CaCdF4 [P4/mmm], (101) surface, 6.4 Å film | PBE0@PBE | electron affinity χ 3.01 eV
hcp Sc [P63/mmc], (10-10) surface, 14.4 Å film | PBE | surface energy 1.20 J m⁻²
ZnSiBi2 [R3m], (11-20) facet, 9.0 Å film | PBE+D4 | WF 4.13 eV
TiIrSi2 [P21/m], (010) surface, 4.0 Å film | PBEsol | WF 4.92 eV
hexagonal CsMgCl3 [P63/mmc], (11-20) surface, 14.9 Å film | AM05 | electron affinity χ 1.53 eV
SrAl4 [I4/mmm], barium substituting for strontium, 1 in 5 | WC (remark: doubtful: it includes the strain energy of another functional's geometry) | energy of substitution -0.11 eV
Al3Ir [P6_3/mmc], molybdenum substituting for aluminum, 1 in 36 | revPBE | density of electronic states g(E) within roughly 0.4 eV on either side of the Fermi level 0.336 states/eV per atom
TiO2 [Pnma], (001) facet, 4.5 Å film | r2SCAN | ionization energy 6.69 eV [measured: TiO2 (P42/mnm): ionisation energy 7.36 eV (single crystal, (001) face, photoelectron spectroscopy)]
Li2AgAl [F-43m] | rSCAN | computed energy gap 0.00 eV
Al5P3Sb2 [R3m] | HSE06 | computed largest eigenvalue gap in the neighborhood of the Fermi level 1.065 eV | computed HOMO-LUMO energy gap ΔEHL 1.065 eV
NiPt, (100) film, about 9 Å thick ({111} on the underlying cubic axes), with Pd for the outermost Pt | LDA | WF 5.46 eV
AlBN2 [R3m], (11-20) facet, 8.6 Å film | HSE06@PBE | ionization energy 5.98 eV
IrCoGeSi [P2_1] | revPBE (remark: doubtful: it includes the strain energy of another functional's geometry) | formation energy -0.32 eV per atom
SiGe3C4 [P-43m] | GFN1-xTB (tight binding) | mean atomic volume 12.1 Å³ per atom
ZrNbZn2 [Amm2], (010) surface, 9.5 Å film | optB88-vdW (remark: doubtful: it includes the strain energy of another functional's geometry) | surface energy 1.86 J m⁻²
Cu2TlSe2 [I4/mmm], (100) surface, 5.7 Å film | r²SCAN+SOC (remark: doubtful: it includes the strain energy of another functional's geometry) | surface energy 0.37 J m⁻²